Ga2 In1 N4 Sc1 in P3m1, no. 156 (at a pressure of 3 GPa) was studied in CAM-B3LYP, where its computed band gap equals 5.27 eV.
Within DFT-r2SCAN, Ca1 La1 Ru2 Sn2 in P4mm, no. 99 is found to have a computed band gap of 0.00 eV.
Ga2AlN2As in P3m1 (on the lattice of Ga2AlN2P) was studied in revTPSS, where its computed band gap equals 0.00 eV.
Ga1 N3 Sc2 in I4/mmm, no. 139 ((001)-plane biaxial strain: -1%) was studied in EV93, where its computed band gap equals 0.62 eV.
Within mBEEF, Mg3ZnO2S2 in Pmm2 is found to have a computed band gap of 2.45 eV.
rock-salt HgO in Fm-3m was studied in HSE06+D3(BJ), where its computed band gap equals 0.00 eV. Experiment gives HgO (Pnma) a band gap of 2.2 eV.
Ag1 Al1 Co2 in P3m1, no. 156 (+1% uniaxial strain parallel to [1-100]) was studied in DFT-HSE06, where its computed band gap equals 0.00 eV.
CuAl2-type Cr2B was studied in DFT-PBEsol, where its computed band gap equals 0.00 eV. Experiment gives Cr2B (I4/mcm) a band gap of 0 eV (tetragonal, metallic, no gap).
YAlO3 in P21/m was studied in DFT-r2SCAN, where its computed band gap equals 4.93 eV.
Within HISS, rock-salt CaTe in Fm-3m (at 1.5 GPa) is found to have a computed band gap of 2.57 eV. In experiments on CaTe (Fm-3m) at ambient pressure, the optical gap is 4.1 eV.
InVO4-V ((100)-plane biaxial strain: +0.75%) was studied in MS0, where its computed band gap equals 2.08 eV.
As4 Be1 Cd1 Ge2 in I-4, no. 82 (-2% uniaxial strain parallel to [001]) was studied in DSH+SOC, where its computed band gap equals 0.95 eV.
spinel CdIn2O4 in Fd-3m, no. 227 (biaxially strained by +2.4% in the (111) plane, cell otherwise fixed) was studied in DFT-HSE06, where its computed band gap equals 2.28 eV.
Within LAK, As1 In1 Na2 Te4 in P2/m, no. 10 is found to have a computed band gap of 0.46 eV.
Within DSH, rhombohedral KNbO3 in R3m (+1% uniaxial strain along [1-100]) (remark: doubtful: the cells may differ in a second way, such as a distortion that only some of them made, so their differences needn't come from the stated change) is found to have a computed band gap of 4.48 eV.
Within DFT-r2SCAN, Ag1 Al1 S2 in R-3m, no. 166 is found to have a computed band gap of 2.15 eV. Experimentally, Ag1 Al1 S2 (I-42d) has a band gap of 3.13 eV (single crystal, room-temperature gap).
Within WC, Bi1 Na1 O6 Ti2 in R3, no. 146 (lattice fixed to that of NaBiHf2O6) is found to have a computed band gap of 2.57 eV. When unstrained Na0.5Bi0.5TiO3 (alloy, R3c) is measured, the optical gap is 3.03 eV (ceramic, UV-visible).
Ca1 Cl1 In1 O2 in C2/m, no. 12 was studied in revM11, where its computed band gap equals 9.77 eV.
Within DFT-HSE06, Al4NPAs2 in I-4 is found to have a computed band gap of 1.62 eV.
Pt1 Rh1 Sc2 in P4/mmm, no. 123 was studied in DFT (LDA), where its computed band gap equals 0.00 eV.
Hf2 In1 N1 in R3m, no. 160 was studied in DFT-HSE06, where its computed band gap equals 0.00 eV.
Al1 C1 Co2 Fe1 in P4/mmm, no. 123 ((100)-plane biaxial strain: -2%) was studied in DFT-HSE06, where its computed band gap equals 0.00 eV.
Within DD-RSH-CAM, Ca4 Pb1 Sn1 Te6 in C2/m, no. 12 is found to have a computed band gap of 1.86 eV.
Within WC, Mg1 O1 (+1% uniaxial strain parallel to [001]) is found to have a computed band gap of 4.52 eV. In the lab, unstrained Mg1 O1 (rocksalt, Fm-3m) shows a band gap of 7.67 eV (direct).
Within BEEF-vdW, Se5 Sn4 Te3 in P3m1, no. 156 is found to have a computed band gap of 0.00 eV.
Within DFT-PBEsol, Be5 Hg1 S3 Se3 in P3m1, no. 156 is found to have a computed band gap of 1.32 eV.
Within DFT-PBEsol, Si1 Ti1 in Fm-3m, no. 225 is found to have a computed band gap of 0.00 eV. Experimentally, Si1 Ti1 (Pnma) has a band gap of 0 eV (metallic, no gap).
Within DFT-HSE06, Fe7 Ga1 in I4/mmm, no. 139 ((110)-plane biaxial strain: +3%) is found to have a computed band gap of 0.00 eV.
As3 In4 Sb1 in R3m, no. 160 (biaxially strained by -1.5% in the (0001) plane, cell otherwise fixed) was studied in DFT-HSE06, where its computed band gap equals 0.00 eV.
Ca2 Mg1 O6 Te1 in C2/m, no. 12 was studied in DD-RSH-CAM, where its computed band gap equals 6.82 eV.
LaAg2Al2 in I4/mmm (+1.5% biaxial strain in the (110) plane, other dimensions held) was studied in DFT-r2SCAN, where its computed band gap equals 0.00 eV.
ZnGaAl in F-43m was studied in DFT-HSE06, where its computed band gap equals 0.00 eV.